Hf3ZrCN2 [R3m], +3% uniaxial strain along [11-20]
functional: DFT-PBEsol
lattice parameter a: 3.212 Å
cell length c: 31.42 Å
D_calc: 11.63 g/cm^3
average nearest-neighbor distance: 2.218 Å
shortest bond length from C to its first coordination sphere: 2.208 Å
maximum first-shell C–neighbour separation r_max: 2.313 Å

ZnTe [P6422], -3% biaxial strain in the (10-10) plane
functional: DFT-PBEsol
cell volume per atom: 24.2 A^3/atom
measured: unstrained ZnTe (F-43m): volume 28.08 Å³/atom (diffraction)

Zr3TeSeS4, two-dimensional structure
functional: DFT (LDA)
theoretical Eg: 0.45 eV

ZnAu2IrSc4 [R-3m, no. 166]
functional: DFT (LDA)
DOS near EF (about ±0.2 eV): 0.736 states/eV per atom

PSF3 [Pmn21, no. 31], at 4 GPa
functional: HSE06+D3
lattice parameter a: 6.076 Å
unit-cell edge length b: 5.612 Å
cell length c: 4.472 Å
D_calc: 2.614 g/cm^3
average nearest-neighbor distance: 1.596 Å
shortest bond length from S to its first coordination sphere: 1.852 Å

Xe [Im-3m], +1.2% shear strain between [001] and [110]
functional: DFT-r2SCAN
conduction-band effective mass: 0.46 m₀

Si7C [Pm]
functional: MS-B86bl
DOS near EF (about ±0.2 eV): 0.047 states/eV per atom

La2MoWN6 [R3], on the lattice of Lu2MoWN6
functional: DFT (LDA)
theoretical Eg: 0.93 eV

Co3YPu4 [I4/mcm, no. 140]
functional: AM05
remark: doubtful
theoretical Eg: 0.00 eV

Ca3Ag3SbP2 [P-6], on the lattice of Ca3Ag3AsP2
functional: PET-MAD-S 1.6 (machine-learned potential)
softest optical mode frequency at q = 0 (negative if unstable): 73.52 cm⁻¹

PtAuAg10 [Cm]
functional: DFT-PBEsol
cell volume per atom: 16.5 A^3/atom

elpasolite ScNaCs2Cl6, +2% biaxial strain in the (001) plane, other dimensions held
functional: DFT-r2SCAN
remark: doubtful
hole conductivity effective mass (directional harmonic mean): 1.892 m₀

PbCdSSe [R3m, no. 160]
functional: v2-sregTM
theoretical smallest direct gap: 1.440 eV

In3AgHf4 [I4/mmm, no. 139], +3% biaxial strain in the (100) plane
functional: mBEEF
theoretical Eg: 0.00 eV

SnMg2O4 [C2/m, no. 12], +1.5% uniaxial strain along [100]
functional: rigid-ion Morse (force field)
energy relative to the unstrained structure: 1.219 meV atom⁻¹
longitudinal stress in uniaxial tension (+) or compression (−): 2.272 GPa

SiH8 [I-4m2], at 1 GPa
functional: DFT (LDA)
theoretical smallest direct gap: 6.023 eV